With DFT (LDA), we obtain for GePdTa [No. 189] a ΔHf of -0.40 eV atom⁻¹.
Calculations on As₂BaMg₂ [No. 139] with DFT (r2SCAN) yield a ΔHf of -1.12 eV atom⁻¹.
With MACE-MPA-0 (machine-learned potential), we obtain for Ca2OsO6 [P-3] a ΔHf of -2.02 eV atom⁻¹.
Calculations on Al₅InP₃Sb₃ [No. 156] with LAK (remark: doubtful: it includes the strain energy of another functional's geometry) yield a ΔHf of -0.34 eV atom⁻¹.
Calculations on Ni₃SbSn₂ [No. 191] with DFT (r2SCAN) yield a ΔHf of -0.13 eV atom⁻¹.
Calculations on AuCu [No. 166] with AM05 yield a ΔHf of 0.02 eV atom⁻¹. Experimentally, AuCu (P4/mmm) has a formation enthalpy of -18 kJ/mol (320 K).
Calculations on Ga2O3 [Pbcn] with DFT (PBEsol) yield a ΔHf of -1.88 eV atom⁻¹. When Ga2O3 (C2/m) is measured, the formation enthalpy is -1080 kJ/mol (298 K).
Calculations on W2S3Te [Pm] with rVV10 yield a ΔHf of -0.64 eV atom⁻¹.
Calculations on Mn4Pd3Ni [P4/mmm] with AM05 (remark: doubtful: it includes the strain energy of another functional's geometry) yield a ΔHf of -0.02 eV atom⁻¹.
Calculations on Ga₂RhRu [No. 123] with DFT (LDA) yield a ΔHf of -0.56 eV atom⁻¹.
With DFT (r2SCAN), we obtain for In₃Pd₂TiZr₂ [No. 38] a ΔHf of -0.54 eV atom⁻¹.
Calculations on CuGeNO [No. 26] with DFT (r2SCAN) yield a ΔHf of -0.63 eV atom⁻¹.
Calculations on CCaNi [No. 131] with SevenNet-0 (machine-learned potential) yield a ΔHf of 0.03 eV atom⁻¹.
With r2SCAN+D3(BJ), we obtain for KMg₄Sb₃ [No. 166] a ΔHf of -0.59 eV atom⁻¹.
With vdW-DF-C09, we obtain for Cu₂Mo [No. 139] a ΔHf of 0.19 eV atom⁻¹.
Calculations on Hf5ZrGa2N2 [Amm2] with WC (remark: doubtful: it includes the strain energy of another functional's geometry) yield a ΔHf of -1.21 eV atom⁻¹.
Calculations on ordered PbSnSeS₀.₅Te₀.₅ [No. 8] with MACE-MPA-0 (machine-learned potential) yield a ΔHf of -0.45 eV atom⁻¹.
With MACE-MPA-0 (machine-learned potential), we obtain for CaGeNiSn₂ [No. 107] a ΔHf of -0.39 eV atom⁻¹.
With SevenNet-0 (machine-learned potential), we obtain for ZrTiV4Mo6 [C2/m] a ΔHf of -0.12 eV atom⁻¹.
Calculations on Ga2TaNbO8 [Cm] with DFT (PBEsol) yield a ΔHf of -2.45 eV atom⁻¹.
Calculations on Li₂Se₅Sr₂Th [No. 12] with SevenNet-l3i5 (machine-learned potential) yield a ΔHf of -1.73 eV atom⁻¹.
Calculations on Cs₃F₂H [No. 164] with PET-MAD-S 1.6 (machine-learned potential) yield a ΔHf of -2.00 eV atom⁻¹.
Calculations on ordered Mo₀.₇₅W₀.₂₅SSe [No. 1] with r2SCAN+D3(BJ) yield a ΔHf of -0.89 eV atom⁻¹.
Calculations on LaPd₄Zn [No. 65] with SCAN (remark: doubtful: it includes the strain energy of another functional's geometry) yield a ΔHf of -0.76 eV atom⁻¹.
Calculations on ordered CdS₀.₂Se₀.₈ [No. 160] with hybrid DFT (HSE06) yield a ΔHf of -0.77 eV atom⁻¹.
With DFT (r2SCAN), we obtain for Co₂NbRu₃ [No. 187] a ΔHf of 0.21 eV atom⁻¹.
With WC, we obtain for CaCdSn [No. 186] a ΔHf of -0.60 eV atom⁻¹.
Calculations on ordered Sr₀.₅Ca₀.₅ZnSi [No. 164] with MACE-MPA-0 (machine-learned potential) yield a ΔHf of -0.44 eV atom⁻¹.
With DFT (PBEsol), we obtain for InNbRu₂ [No. 225] a ΔHf of -0.26 eV atom⁻¹.
With DFT (PBEsol), we obtain for lutetium monosilicate (Lu₂SiO₅) [No. 15] a ΔHf of -3.24 eV atom⁻¹.
With hybrid DFT (HSE06), we obtain for La2IrPd [Amm2] a ΔHf of -0.87 eV atom⁻¹.
Calculations on NSc₂Si₂Y₂ [No. 139] with r2SCAN+SOC yield a ΔHf of -1.25 eV atom⁻¹.